Computed values

| Formula | Space group | Case | Theory | Remark | Conduction band minimum below the vacuum level [eV] | expt. |
|---|---|---|---|---|---|---|
| GaAlPSb | R3m | (11-20) surface, 6.2 Å film | DFT-LDA | - | 5.1 | - |
| lanthanum yttrium oxide(11-20) slab | P-3m1, #164 | 3.8 Å thick | HSE | - | 1.2 | - |
| AgPS3(110) slab | C2/m, #12 | 11.3 Å thick | HSE06@PBE | - | 3.9 | - |
| gallium aluminum selenide GaAlSe3 | Cm, #8 | (010) surface, 3.8 Å thick | vdW-DF | - | 4.0 | - |
| BNbO4(110) slab | I41/amd, #141 | 4.4 Å thick | PBE0@PBE | - | 4.3 | - |
| MoSSe | Cm, #8 | 2D form, 3-layer stack | rev-vdW-DF2 | doubtful | 4.5 | - |
| vanadium tin oxide VSnO4 | Cmmm, #65 | (100) surface, 13.0 Å thick | PW91 | - | 6.3 | - |
| ordered BiSbS1.5Te1.5(010) slab | Cm, #8 | 4.1 Å thick | GGA-PBE | - | 3.2 | - |
| Pb3Se2Te(010) slab | P21/m, #11 | 8.8 Å thick | GGA-PBE | - | 3.6 | - |
| 3R-WS2 | R3m | sheet, 2 layers | optB88-vdW | doubtful | 4.3 | - |
| Sn2PtS3Se3 | Cm | sheet, 1 layer | GGA-PBE | doubtful | 4.7 | - |
| indium antimonide-I(110) slab | - | 11.7 Å thick | HSEsol | - | 4.0 | electron affinity = 4.59 eV (single crystal, (110) face, photoelectric threshold minus gap) |
| rock-salt ZnO | Fm-3m | (001) surface, 10.7 Å film | rSCAN | - | 4.0 | ZnO (wurtzite, P63mc): electron affinity = 4.35 eV |
| α-magnesium hydride(100) slab | - | 13.5 Å thick | r2SCAN+D3(BJ) | - | 2.5 | - |
| Cd2AsCl(11-20) slab | P3m1, #156 | 6.7 Å thick | RPBE | - | 4.0 | - |
| AlBN2(010) slab | Cm, #8 | 6.7 Å thick | optB88-vdW | - | 2.9 | - |
| wurtzite lithium iodide(10-10) slab | - | 4.0 Å thick | HSE | - | 1.7 | LiI (Fm-3m): electron affinity = 1.4 eV |
| Bi4Sb2Te9 | - | 2D form | HSEsol | - | 4.4 | - |
| ordered SnSe0.5S1.5 | P-3m1, #164 | 2D form, 3-layer stack | PBE+D3(BJ) | - | 5.2 | - |
| WSTe | P-3m1, #164 | 2D form, 3-layer stack | HSE06@PBE | doubtful | 4.4 | - |
| lutetium yttrium nitride Lu2YN3 | Immm, #71 | (010) surface, 7.2 Å thick | r²SCAN | - | 2.7 | - |
| CdCl2-type magnesium chloride | - | 2D form, 2-layer stack | HSE | - | 1.8 | - |
| zinc telluride(110) slab | F-43m, #216 | 6.6 Å thick | GGA-PBE | - | 3.6 | ZnTe (F-43m): electron affinity = 3.53 eV |
| Mo2SeTe3 | P21/m | sheet, 1 layer | GGA-PBEsol | doubtful | 4.0 | - |